Calculations on HFeO2 (space group Pmn21) (under +2.25% shear between [100] and [001]) with MACE-MPA-0 (machine-learned potential) yield a strain-induced change in total energy of 0.747 meV atom⁻¹ and a stress in shear of 1.218 GPa.

With DFT (PBEsol), we obtain for Sn4S5Se3 (space group Cm) (+1.6% strain applied along the [100] axis) a theoretical lowest direct band-gap energy E_dir of 0.432 eV. As measured, unstrained SnS1.25Se0.75 (alloy, P-3m1) has an optical gap of 1.71 eV (300 K, piezoreflectance).